With DFT (LDA), we obtain for ZrMgNa2Te4 in P2/m a formation energy of -0.9 eV per atom. Calculations on Tl2SnSe2O8 in R-3m with DFT (LDA) yield a formation energy of -1.1 eV per atom. With DFT-PBEsol, we obtain for β-niobium subnitride a formation energy of -1.1 eV per atom. Experiment gives it a formation enthalpy of -255.6 kJ/mol (298.15 K, combustion bomb calorimetry). Calculations on Tl2ZnMgF6 in Fm-3m with vdW-DF3-opt1 yield a formation energy of -2.6 eV per atom. With DFT-r2SCAN, we obtain for RuNa2O2Cl4 in I4/mmm a formation energy of -1.3 eV per atom. Calculations on SnCu2BeSe2S2 in C2 with SevenNet-0 (machine-learned potential) yield a formation energy of -0.5 eV per atom. Calculations on Pb3Ca2BaS6 in C2/m with DFT (LDA) (remark: doubtful: it includes the strain energy of another functional's geometry) yield a formation energy of -1.4 eV per atom. Calculations on Al4CuNiIr2 in Cmmm with r2SCAN+rVV10 yield a formation energy of -0.7 eV per atom. With DFT-HSE06, we obtain for Ni2CuCo in P2/m (remark: doubtful: the cell isn't fully relaxed) a formation energy of 0.0 eV per atom. Calculations on Sn2In in Fmmm with DFT-r2SCAN yield a formation energy of 0.2 eV per atom. With DFT-HSE06, we obtain for Zr2HfSc9 in Immm a formation energy of 0.1 eV per atom. Calculations on V6IrCo in Pm-3 with DFT-PBEsol yield a formation energy of -0.4 eV per atom.